Computed values

| Crystal | Symmetry | Functional | Calculated largest E$_g$ near the Fermi energy [eV] | Calculated energy separation between the highest filled and lowest empty states [eV] | experimental value |
|---|---|---|---|---|---|
| stishovite (silicon dioxide) | P4$_2$/mnm, no. 136 | DFT (PBEsol) | 4.978 | 4.978 | optical gap 8.75 eV (single crystal, 290 K, optical absorption threshold) |